DFT results

PBE predicts that ordered Sc₀.₂₅In₀.₇₅N (Pm3̄m, no. 221) (uniaxial [111] strain of -2.4%) (remark: doubtful: the gap is so narrow that the bands may be crossed or inverted) has a calculated band gap of 0.05 eV.

PBE gives Pb2HfTiO6 (Amm2) a hole mass (harmonic mean over directions) of 0.578 m_e.

MACE-MPA-0+D3(BJ) (machine-learned potential) predicts that HfZrS₃Se (P3m1, no. 156) has a bulk modulus of 40 GPa.

PBEsol predicts that Y₂Sc₃N₅ (C2/m, no. 12) (uniaxial [100] strain of +3%) has a longest distance from Y to its first shell of neighbours of 2.416 Å and a mean transverse strain of -0.534 %.

PBEsol gives cubic perovskite CaHfO₃ a volume of 13.4 Å³/atom.

PBEsol predicts that HfZrNbN₃ (P3m1, no. 156) (uniaxial [0001] strain of +3%) has a volume of 11.3 Å³/atom.

r2SCAN gives Pb₂ZrTiO₆ (R3m, no. 160) (remark: doubtful: it includes the strain energy of another functional's geometry) an energy of formation of -2.68 eV/atom.

PBE predicts that B₂PN (P4̄m2, no. 115) (under 2 GPa pressure) has a lowest optical phonon at the zone centre (negative if imaginary) of 411.5 cm⁻¹.

PBEsol predicts that Cu₂Sc₂S₃Se (C2, no. 5) (uniaxial [100] strain of -2%) (remark: doubtful) has a uniaxial stress, positive in tension of -0.575 GPa.

PBEsol gives Ta₂MoIn (Fm3̄m, no. 225) a density of 13.50 g/cm³, a mean distance to the nearest neighbour of 2.839 Å, a lattice constant a of 6.555 Å and a mean distance from the In site to its 8 nearest neighbours of 2.839 Å.

PBE0 predicts that rock salt KCl has a calculated band gap of 7.13 eV. Measurements on KCl (Fm-3m) find a band gap of 8.5 eV (NaCl structure, approximate value).

LDA predicts that SnO (Pmn2₁, no. 31) (-3% (010) biaxial strain, out-of-plane dimension fixed) (remark: without LO-TO splitting) has a top optical phonon of 477 cm-1.

PBE predicts that NbWGeSi₃ (Amm2, no. 38) (+1.2% equibiaxial strain in (100)) has a calculated band gap of 0.00 eV.

PET-OMat-S (machine-learned potential) predicts that Sc2CuGa8 (P4/mmm) has a volume of 17.4 Å³/atom.

PBE gives HfSnO4 (Pmn21) (at 20 GPa) a calculated band gap of 3.21 eV.

rVV10 predicts that Hf2TiN3 (C2/c) (remark: doubtful: it includes the strain energy of another functional's geometry) has an energy relative to the Immm order of -0.723 meV/atom.

CHGNet 0.3.0 (machine-learned potential) gives V₆O₁₃ (C2/m, no. 12) (-1% equibiaxial strain in (001)) a volume of 12.0 Å³/atom. Experiment gives unstrained V6O13 (C2/m) a volume of 11.49 Å³/atom (diffraction).

PW91 gives Ni₂MnFe (P4/mmm, no. 123) a density of states within about 0.2 eV of the Fermi level of 0.762 states/eV per atom, a mean Fermi velocity of 3.432 10⁵ m/s, a spin polarisation near the Fermi level of -38.60 % and a largest spin moment on one atom of 3.363 μB.

r2SCAN gives BaHg₃ (Pm3̄m, no. 221) (remark: without LO-TO splitting) a top optical phonon of 84 cm-1.

PBE predicts that CoNiGe2 (Pmc21) (-0.75% biaxial strain in the (100) plane) has a longest distance from Co to its first shell of neighbours of 2.890 Å and a strain normal to the (100) plane of 1.144 %.

AM05 predicts that WSi (P-6m2) has a density of states within about 0.2 eV of the Fermi level of 0.326 states/eV per atom and a mean Fermi velocity of 4.876 10⁵ m/s.

HSE06@PBE predicts that Zn₄S₂SeTe (Pmm2, no. 25) (-3% (010) biaxial strain, out-of-plane dimension fixed) has a calculated band gap of 2.22 eV.

MACE-MPA-0 (machine-learned potential) predicts that HfNb3N4 (P-6m2) has a volume of 11.0 Å³/atom.

MACE-MPA-0 (machine-learned potential) predicts that ScSnSe₂I (I4̄m2, no. 119) has an energy of formation of -0.96 eV/atom.

PBEsol predicts that KTiZr₂O₆ (P4/mmm, no. 123) has an energy of formation of -2.65 eV/atom.

SevenNet-l3i5 (machine-learned potential) predicts that In₂AlBN₄ (Pm, no. 6) has an energy of formation of -0.32 eV/atom.

GFN1-xTB (tight binding) predicts that ordered Sn₀.₁₂₅Si₀.₈₇₅ (P4̄3m, no. 215) (-1% equibiaxial strain in (001)) has a volume of 22.7 Å³/atom.

r2SCAN predicts that an atomically thin sheet of CuSe has a density of states within about 0.2 eV of the Fermi level of 0.651 states/eV per atom.

LDA gives AlB₅As₆ (Amm2, no. 38) (remark: doubtful: the gap is so narrow that the bands may be crossed or inverted) a calculated smallest direct gap of 0.353 eV.

PBEsol predicts that an atomically thin sheet of TaAsCl (uniaxial strain of +3.2% parallel to the shortest primitive vector, no Poisson relaxation) has a mean distance to the nearest neighbour of 2.569 Å, a height between the outermost atoms of 3.745 Å, a shortest distance from As to its first shell of neighbours of 2.714 Å and a longest distance from As to its first shell of neighbours of 2.714 Å.

GFN1-xTB (tight binding) gives BiSe₂ (Pa3̄, no. 205) an energy relative to the C2/m structure of 269.7 meV/atom.

HSE06@PBE predicts that Al₆P₅As (P3m1, no. 156) (+2% equibiaxial strain in (0001)) has a calculated band gap of 2.11 eV.